Computed values

- Sr3ZrFeRuO9 (space group P3m1): MACE-MPA-0 (machine-learned potential) lowest ω$_{opt}$(Γ) (< 0 if imaginary) -82.59 cm⁻¹
- benzonitrile (space group No. 7): r2SCAN+D3(BJ) atomic volume 10 A^3/atom [expt.: volume 10.72 Å³/atom (135 K, diffraction)]
- BaAl2ZrO6 (space group P21/c), +1.2% biaxial strain in the (001) plane: DFT (PBEsol) elastic strain energy 1.920 meV atom⁻¹, mean in-plane normal stress in the tension-positive convention 2.052 GPa
- BeZnSeTe (space group No. 25), -3% biaxial strain in the (010) plane, other dimensions held: hybrid DFT (HSE06) calculated minimum direct band gap 2.083 eV
- CaIrNi (space group No. 74): optPBE-vdW atomic volume 17 A^3/atom
- C$_{10}$F$_{22}$ (space group No. 2): HSE06+D3(BJ) electron effective mass 2.58 m0
- Cu$_{3}$IrIn$_{8}$ (space group No. 221): hybrid DFT (HSE06) calculated band gap 0.0 eV
- VPt$_{4}$Se$_{8}$Te$_{2}$ (space group No. 156): optB88-vdW calculated band gap 0.0 eV
- Mn$_{2}$C (space group No. 58), spins parallel: DFT (r2SCAN) (remark: doubtful) calculated band gap 0.0 eV
- MgSn2O3 (space group C2/m), -3% biaxial strain in the (001) plane, other dimensions held: r2SCAN+D3(BJ) directional harmonic mean hole mass ⟨1/m$_{h}$*⟩⁻¹ 0.798 m0, elastic strain energy 17.85 meV atom⁻¹, mean in-plane normal stress in the tension-positive convention -5.894 GPa
- nitrogen (space group No. 71): r2SCAN+D3(BJ) (remark: doubtful) directional harmonic mean hole mass ⟨1/m$_{h}$*⟩⁻¹ 5.696 m0
- Nb3AlN2 (space group P63/mmc): r2SCAN+rVV10 ΔH$_{f}$ -0.9 eV per atom
- Ti$_{3}$Co$_{3}$GeSi$_{2}$ (space group No. 174): DFT (PBEsol) calculated band gap 0.0 eV
- Tl$_{2}$NaSmCl$_{6}$ (space group No. 225): SCAN+rVV10 atomic volume 29 A^3/atom
- Mg$_{2}$Sc$_{3}$MnS$_{8}$ (space group No. 166), at 1 GPa: rMS-RPBEl mean density of states in a window of roughly ±0.4 eV centred on E$_{F}$ 0.141 states/eV per atom, spin polarization near the Fermi level 99.82 %, largest single-site spin moment (m$_{max}$) 3.773 Bohr magnetons
- Pt$_{2}$Si$_{3}$ (space group No. 194), +3% biaxial strain in the (10-10) plane, other dimensions held: DFT (r2SCAN) calculated band gap 0.0 eV
- Pd$_{4}$Ag$_{5}$ (space group No. 12): DFT (r2SCAN) mean density of states in a window of roughly ±0.2 eV centred on E$_{F}$ 0.302 states/eV per atom
- Rb2PdH6 (space group Fm-3m), -0.5% biaxial strain in the (001) plane: PBEsol0 calculated minimum direct band gap 5.176 eV, elastic strain energy 0.070 meV atom⁻¹, mean in-plane normal stress in the tension-positive convention -0.132 GPa
- Zr$_{8}$C$_{4}$O (space group No. 115), +1% biaxial strain in the (001) plane: r2SCAN-L mean density of states in a window of roughly ±0.4 eV centred on E$_{F}$ 0.531 states/eV per atom
- RbIrS2 (space group P63/mmc): DFT (PBEsol) (remark: without LO-TO splitting) ω$_{max}$(Γ) 344 cm⁻¹
- HfZr3Ni2Ge2Si2 (space group Cm): WC calculated band gap 0.0 eV
- Ag$_{2}$CuAl$_{9}$ (space group No. 12): DFT (PBEsol) mean density of states in a window of roughly ±0.4 eV centred on E$_{F}$ 0.316 states/eV per atom
- TaCoIr (space group No. 194): hybrid DFT (HSE06) lowest ω$_{opt}$(Γ) (< 0 if imaginary) 116.3 cm⁻¹
- AuSbS (space group No. 12): DFT (r2SCAN) ΔH$_{f}$ -0.1 eV per atom
- C$_{13}$H$_{9}$BrN$_{2}$O$_{2}$Se (space group No. 14): optPBE-vdW (remark: doubtful: it includes the strain energy of another functional's geometry) ΔH$_{f}$ -0.1 eV per atom
- NbCr$_{3}$C$_{4}$ (space group No. 221): PBEsol+SOC mean density of states in a window of roughly ±0.2 eV centred on E$_{F}$ 0.962 states/eV per atom, largest single-site spin moment (m$_{max}$) 1.305 Bohr magnetons, maximum absolute m$_{orb}$ over all atomic sites 0.016 Bohr magnetons
- BaCuSO (space group Pmmm), -1.5% uniaxial strain along [001]: PBEsol+DMFT maximum dynamically screened moment of a d shell in the paramagnetic state 0.000 Bohr magnetons, largest instantaneous d-shell moment m$_{inst}$ 0.372 Bohr magnetons, QP mass enhancement 1.002
- Ni$_{6}$In$_{2}$SnSb (space group No. 187): DFT (r2SCAN) unit-cell parameter a 4.157 angstrom, c lattice constant 10.30 angstrom, density ρ 8.862 g/cm³, avg. NN distance r$_{NN}$ 2.480 angstrom
- NaCuIn$_{2}$Se$_{4}$ (space group No. 39): DFT (PBEsol) maximum zone-centre phonon frequency ω$_{max}$ of the modelled cell 226.0 cm⁻¹, ΔE relative to the I-42m configuration 26.19 meV atom⁻¹
- Cd$_{3}$MgO$_{4}$ (space group No. 65): MACE-MPA-0 (machine-learned potential) atomic volume 13 A^3/atom
- Co$_{5}$GaC$_{2}$ (space group No. 71), +0.5% biaxial strain in the (001) plane: hybrid DFT (HSE06) calculated band gap 0.0 eV
- C$_{4}$Br$_{4}$S$_{3}$ (space group No. 2): DFT-LDA calculated minimum direct band gap 1.349 eV